DFT results

Within r²SCAN, LaYRh4In2 (P-6m2) is found to have a worst-axis resistivity scaling figure of merit ρ0 × λ of 22.5 ×10⁻¹⁶ Ω m². Within r²SCAN+rVV10, orthorhombic Pd(IO₃)₂ (palladium(II) iodate) (Pbca, orthorhombic) is found to have a V/N of 14.4 Å³/atom. In experiments on it, the volume is 14.76 Å³/atom (293 K, diffraction). Within r²SCAN, rhombohedral Ag3 N1 O3 Se1 (R3c, rhombohedral) is found to have a rate of change of the band gap with pressure of -14.1 meV/GPa, a calculated ∂Eg/∂(ln V) of 0.76 eV, a calculated aV (lowest direct gap) of 1.16 eV and an inverse volume compressibility of 53.9 GPa. zinc blende indium monoantimonide (F4̄3m, cubic) was studied in GW (G0W0 from HSE06), where its calculated Eg^dir equals 0.36 eV, its renormalisation factor Z at the valence-band maximum equals 0.76 and its quasi-particle pole strength at the conduction band bottom equals 0.77. Measurements on it find a band gap of 0.17 eV (zincblende, 300 K). Within r²SCAN, orthorhombic Ca2 S4 U1 (Pbam, orthorhombic) is found to have a formation enthalpy of -2.16 eV atom⁻¹. Within r²SCAN+U shifted to the HSE06 gap, triclinic Ni9 O10 (P1̄, triclinic) is found to have a zero-frequency electronic refractive index of 2.44, an optical permittivity ε_opt of 5.95, a RI at 589 nm of 2.93, a birefringence Δn at long wavelengths of 0.287, a birefringence Δn at 589 nm of 0.812 and a lowest photon energy with direct absorption coefficient α_dir ≥ 1 μm⁻¹ of 2.00 eV. monoclinic Al2 Ba3 Sb4 (C2/m, monoclinic) was studied in HSE, where its calculated Eg equals 0.00 eV. Within r²SCAN, tetragonal Cu4 Ge3 Y2 Zn1 (P4̄m2, tetragonal) is found to have a rigidity modulus of 56.1 GPa, a Young's modulus of 144 GPa, a Poisson's ratio σ of 0.28, a density ρ of 7.18 g/cm³, an inverse volume compressibility of 111 GPa and a universal anisotropy index (5G_V/GR + KV/KR − 6) of 0.25.